First-principles data

When GeBi2Se4 (space group #119) is calculated with r²SCAN+rVV10, the formation energy per atom is -0.3 eV per atom.
When L12 Pt3Sn (space group Pm-3m) (+1% uniaxial strain along [111]) is calculated with HSE12s, the volume is 16 Å^3/atom. Experimentally, unstrained Pt3Sn (Pm-3m) has a volume of 16.00 Å³/atom (diffraction).
When SnGe2C3Si2 (space group #1) (+2.4% biaxial strain in the (001) plane, other dimensions held) is calculated with HSE06 hybrid DFT, the average nearest-neighbor distance is 2.034 angstrom, the smallest first-neighbour distance of silicon is 1.930 angstrom and the longest Si bond length in the first coordination shell is 2.008 angstrom.
We ran DFT (PBEsol) on Sb2SSe2 (space group #9) and found that its lowest Γ-point phonon frequency excluding acoustic modes (imaginary reported as negative) is 30.72 cm^-1.
When Ta2BaS6 (space group #12) (+2% biaxial strain in the (100) plane) is calculated with PET-OMat-S (machine-learned potential), the volume is 28 Å^3/atom.
When HfIn2Cl6 (space group #164) is calculated with r²SCAN+rVV10, the hole effective mass (harmonic mean over directions) is 0.874 mₑ.
When ZnHg3Mg2S6 (space group #156) (on the lattice of Cd2Hg3ZnS6) is calculated with HSE06 hybrid DFT, the theoretical minimum direct band gap is 1.379 eV.
When Hg2MgS3 (space group #9) is calculated with WC (remark: doubtful: it includes the strain energy of another functional's geometry), the formation energy per atom is -0.6 eV per atom.
When hcp cadmium metal (at 3 GPa) is calculated with optB88-vdW (remark: without LO-TO splitting), the highest Γ-point phonon frequency is 140 cm^-1.
We ran HSE06 hybrid DFT on PtPdMnO6 (space group #162) (remark: not the ground state) and found that its total magnetic moment per atom is 0.3 μB/atom.
We ran r2SCAN meta-GGA on BiKCl6 (space group #166) and found that its formation energy per atom is -1.0 eV per atom.
We ran r²SCAN+D3(BJ) on Al3B3N5Sb (space group Cm) and found that its calculated density is 2.895 g/cm³, its average nearest-neighbor distance is 1.645 angstrom, its unit cell dimension a is 14.99 angstrom, its b is 2.854 angstrom, its lattice parameter c is 10.62 angstrom and its interaxial angle β in the conventional cell is 129.6 °.
When Al2CoPt2 (space group #139) is calculated with r2SCAN meta-GGA, the highest spin moment of any atom is 1.972 μ_B.
We ran rMS-RPBEl on RhCoCl6 (space group #148) (at 3 GPa) and found that its volume is 20 Å^3/atom.
When KTlCl4 (space group I41/a) (+3% biaxial strain in the (100) plane) is calculated with HSE12, the theoretical minimum direct band gap is 4.231 eV.
We ran DFT (PBEsol) on Na2BaGeSSe3 (space group #1) (remark: doubtful: it relaxed to a cell whose proportions differ from the given one's by over 8%) and found that its formation energy per atom is -1.1 eV per atom.